DFT results

hexagonal LaRu (space group P63/mmc) was studied in MACE-MPA-0 (machine-learned potential), where its Hill-averaged shear modulus GH equals 16.78 GPa, its Hill-averaged Young's modulus equals 47.02 GPa, its elastic stiffness c11 equals 84.11 GPa, its elastic stiffness c12 equals 59.57 GPa, its elastic stiffness c13 equals 80.49 GPa and its elastic stiffness c33 equals 178.0 GPa.

Sr2LaNbO6 (space group R-3) (on the lattice of Ba2LaNbO6) was studied in HSE06+BSE (remark: doubtful), where its lowest direct exciton binding energy equals 0.955 eV, its spectral position of the lowest-energy bright exciton equals 4.232 eV and its 589 nm refractive index with excitonic contributions included equals 2.191.

Zr4GaC2S (space group P-6m2) was studied in r²SCAN, where its formation energy equals -1.2 eV/atom.

tetragonal Rh2ZnAl (space group P4/mmm) was studied in MS-PBEl, where its formation energy equals -0.8 eV/atom.

Within HSE, Nb2VAu (space group P4/mmm) is found to have a theoretical Eg of 0.0 eV.

Within rVV10, WPt2S2Se4 (space group P3m1) is found to have a formation energy of -0.3 eV/atom.

orthorhombic Sn2HfSiO8 (space group Cmmm) was studied in r2SCAN+rVV10, where its atomic volume equals 11 Å3/atom.

tetragonal ScRuGa5 (space group P4/mmm) was studied in HSE, where its formation energy equals -0.5 eV/atom.

Within MACE-MPA-0 (machine-learned potential), Cu2SnSTeSe (space group P21) is found to have a transverse wave speed cT in a polycrystalline solid of 1.725 km/s and a θD from elastic constants of 198.9 K.

tetragonal YZr2Rh (space group P4mm) was studied in PBEsol+DMFT, where its largest long-lived d-shell local moment in the paramagnetic state equals 0.081 Bohr magnetons, its max. instantaneous d moment equals 1.210 Bohr magnetons and its ratio of the quasiparticle effective mass to the band mass equals 1.021.

Within rev-vdW-DF2, trigonal Fe2Co3Ge (space group P-3m1) is found to have a total magnetic moment per atom of 1.6 μB/atom.

tetragonal GaAl2N3 (space group I4/mmm) (under biaxial strain of -1.6% in the (001) plane) was studied in Hartree-Fock, where its theoretical Eg equals 12.0 eV. Experiment gives GaAl2N3 (alloy, P63mc) a band gap of 4.87 eV (film, optical transmittance and reflectance).

Within GGA-PBEsol, tetragonal FePt2Ni (space group P4/mmm) (-2.25% strain along [001], no Poisson relaxation) is found to have a total magnetic moment per atom of 1.2 μB/atom.

Within mBJ, tetragonal Cs2K2Mg4SbAs3 (space group I4mm) (under biaxial strain of +1.5% in the (001) plane) is found to have a theoretical Eg (direct) of 2.167 eV.

Within GGA-PBEsol, monoclinic AgCuSn (space group Cc) (in the unit cell of AgCuAl) is found to have an electron-phonon resistivity at 300 K of 7 μΩ·cm.

Within r2SCAN+D3(BJ), trigonal BaAl2SnO6 (space group P-3m1) is found to have a formation energy of -2.5 eV/atom.

tetragonal ZnCdTe2 (space group P-4m2) (superlattice with 3/3 periodicity) was studied in r²SCAN, where its average lattice thermal conductivity at 300 K equals 4.615 W m⁻¹ K⁻¹, its κL perpendicular to c at 300 K equals 5.090 W m⁻¹ K⁻¹, its phonon thermal conductivity along the c-axis at 300 K equals 3.663 W m⁻¹ K⁻¹ and its average κL at 300 K (isotopically pure) equals 4.713 W m⁻¹ K⁻¹. As measured, Cd0.5Zn0.5Te (alloy, F-43m) has a thermal conductivity of 2.473 W/(m K) (295 K, photopyroelectric diffusivity and effusivity).

trigonal VPtS3Te (space group P3m1) was studied in rVV10, where its DOS within ~0.2 eV of EF equals 0.416 states/eV per atom, its electron spin polarization in an energy window around EF equals 83.22 % and its maximum site-projected spin moment equals 1.177 Bohr magnetons.

Within HSE12s+SOC, tetragonal ZrIrCuZn (space group I-4m2) (in the unit cell of ZrIrPtZn) is found to have a DOS within ~0.2 eV of EF of 0.476 states/eV per atom and a Fermi velocity averaged over the Fermi surface of 3.506 10⁵ m/s.

Within AM05, tetragonal YCuOTe (space group P4/nmm) (at 5 GPa) (remark: without LO-TO splitting) is found to have a highest phonon wavenumber at q = 0 (without LO–TO splitting) of 509 cm⁻¹.

Within LDA+SOC, orthorhombic Ti3Mg5 (space group Pmmm) (in the unit cell of Ti3In5) is found to have a total magnetic moment per atom of 0.0 μB/atom.

Within rSCAN, rhombohedral InAl4AsSb4 (space group R3m) (+0.75% uniaxial strain parallel to [11-20]) is found to have a theoretical Eg (direct) of 0.211 eV.

Within GGA-PBEsol, orthorhombic Ba2SnGe (space group Amm2) (remark: doubtful) is found to have an electron-phonon resistivity at 300 K of 75 μΩ·cm.

Within GFN1-xTB (tight binding), monoclinic Ag2PbBr4 (space group C2/m) (remark: doubtful: it relaxed to a cell whose proportions differ from the given one's by over 8%) is found to have a wavenumber of the lowest-lying optical phonon at the Brillouin zone centre (negative if imaginary) of 29.53 cm⁻¹.